{"formula": "Y2SSe2", "sg": "Immm", "case": "(010) surface, 8.4 Å film", "xc": "DFT-r2SCAN", "electron affinity χ [eV]": 3.77}
{"formula": "HgSe", "sg": "Pmmn", "case": "(100) surface, 10.8 Å film", "xc": "DFT-r2SCAN", "electron affinity χ [eV]": 4.87}
{"formula": "SrBiO2Br", "sg": "P21/m", "case": "(110) surface, 10.8 Å film", "xc": "r²SCAN+rVV10", "electron affinity χ [eV]": 2.60}
{"formula": "MnTiO₄", "sg": "P2/c", "case": "(0 0 1) facet, film thickness 4.9 Å", "xc": "DFT-r2SCAN", "remark": "not the ground state", "electron affinity χ [eV]": 5.89}
{"formula": "Sn₄HfSSe₉", "case": "ultrathin sheet", "xc": "DFT-PBEsol", "remark": "doubtful", "electron affinity χ [eV]": 5.56}
{"formula": "MoTe₂", "sg": "P-6m2", "case": "ultrathin sheet, 1 monolayer", "experimental value": "MoTe2 (P63/mmc): electron affinity = 4.14 eV (film, 5.6 nm, UPS valence edge combined with the Tauc gap)", "xc": "HISS+SOC", "electron affinity χ [eV]": 3.82}
{"formula": "La₂S₃", "sg": "C2/m", "case": "(0 1 0) facet, film thickness 6.3 Å", "xc": "DFT-r2SCAN", "electron affinity χ [eV]": 2.34}
{"formula": "ordered PtS₁.₂₅Te₀.₇₅", "sg": "Pm", "case": "ultrathin sheet, 1 monolayer", "xc": "TASK", "remark": "doubtful", "electron affinity χ [eV]": 3.97}
{"formula": "MgRb₂HF₃", "sg": "Immm", "case": "(1 0 0) facet, film thickness 6.1 Å", "xc": "HISS+SOC", "electron affinity χ [eV]": 0.71}
{"formula": "Ga₂HgSe₂", "case": "(010)-oriented film, ~9 Å slab cut parallel to {11-20} of the hexagonal parent structure, with Te occupying the outermost Se sites", "xc": "DFT-PBEsol", "electron affinity χ [eV]": 4.22}
{"formula": "CaRbSb", "case": "(100)-oriented film, with a thickness of about 11 Å", "xc": "HSEsol", "electron affinity χ [eV]": 2.01}
{"formula": "InCdBr3", "sg": "Pnma", "case": "(010) surface, 8.1 Å film", "xc": "DFT-PBEsol", "electron affinity χ [eV]": 3.10}
{"formula": "PtRb₂H₆", "sg": "Fm-3m", "case": "(1 1 0) facet, film thickness 11.9 Å", "xc": "DFT-PBEsol", "electron affinity χ [eV]": 1.63}
{"formula": "AgNa₄Cl₅", "sg": "R-3m", "case": "(11-20) facet, film thickness 7.9 Å", "xc": "HSE12", "electron affinity χ [eV]": 1.94}
{"formula": "Ga₃In₂N₃As₂", "sg": "Cm", "case": "(0 1 0) facet, film thickness 7.2 Å", "xc": "DFT-PBEsol", "electron affinity χ [eV]": 4.29}
{"formula": "IrCs₂FCl₅", "sg": "I4mm", "case": "(1 0 0) facet, film thickness 7.1 Å", "xc": "DFT-r2SCAN", "electron affinity χ [eV]": 5.74}
{"formula": "Ag2CdGeSeTe3", "sg": "Cm", "case": "(010) surface, 13.3 Å film", "xc": "HSEsol", "electron affinity χ [eV]": 4.57}
{"formula": "MgPb3S4", "sg": "R-3m", "case": "(11-20) surface, 10.1 Å film", "xc": "DFT-PBEsol", "electron affinity χ [eV]": 4.02}
{"formula": "NiF3", "sg": "R-3", "case": "(11-20) surface, 7.2 Å film", "xc": "HISS", "electron affinity χ [eV]": 8.38}
{"formula": "PbClI", "sg": "P3m1", "case": "ultrathin sheet, 2L", "xc": "DFT-HSE06", "remark": "doubtful", "electron affinity χ [eV]": 3.57}
{"formula": "NbCoTe2", "sg": "P3m1", "case": "sheet, 1 layer", "xc": "DFT (LDA)", "remark": "doubtful", "electron affinity χ [eV]": 4.74}
{"formula": "AlHg₂KS₄", "sg": "I222", "case": "(0 0 1) facet, film thickness 12.7 Å", "xc": "DFT (LDA)", "electron affinity χ [eV]": 4.42}
{"formula": "In4P3As", "case": "(11-20) film, about 10 Å thick ({110} on the underlying cubic axes)", "xc": "PBEsol+D3(BJ)", "electron affinity χ [eV]": 4.09}
{"formula": "MoSnO₄", "sg": "I4₁md", "case": "(1 1 0) facet, film thickness 4.7 Å", "xc": "DFT-HSE06", "remark": "not the ground state", "electron affinity χ [eV]": 3.53}
{"formula": "HgI2", "case": "sheet", "xc": "DFT-PBEsol", "electron affinity χ [eV]": 4.37}
{"formula": "MgBaPF", "sg": "P4/nmm", "case": "(1 0 0) facet, film thickness 8.6 Å", "xc": "DFT-PBEsol", "electron affinity χ [eV]": 2.36}
{"formula": "rutile SnO₂", "sg": "P4₂/mnm", "case": "(1 0 1) facet, film thickness 10.7 Å", "experimental value": "SnO2 (P42/mnm): electron affinity = 4.8 eV", "xc": "SCAN", "electron affinity χ [eV]": 6.36}
{"formula": "AlMo₄S₈", "sg": "I-4m2", "case": "(0 0 1) facet, film thickness 9.7 Å", "xc": "DFT-r2SCAN", "electron affinity χ [eV]": 5.13}
{"formula": "vacancy-ordered double perovskite PdRb₂Br₆", "case": "(1 1 0) facet, film thickness 14.6 Å", "xc": "DFT-PBEsol", "electron affinity χ [eV]": 5.80}
{"formula": "double perovskite BiLuSr₂O₆", "case": "(0 1 0) facet, film thickness 8.9 Å", "xc": "DFT-PBEsol", "electron affinity χ [eV]": 4.83}
{"formula": "CsGeBiBr₆", "sg": "P312", "case": "(11-20) facet, film thickness 7.3 Å", "xc": "DFT-r2SCAN", "electron affinity χ [eV]": 3.70}
{"formula": "ordered Sc₀.₅Al₀.₅N", "sg": "P3m1", "case": "(11-20) facet, film thickness 6.6 Å", "xc": "DFT-r2SCAN", "electron affinity χ [eV]": 1.91}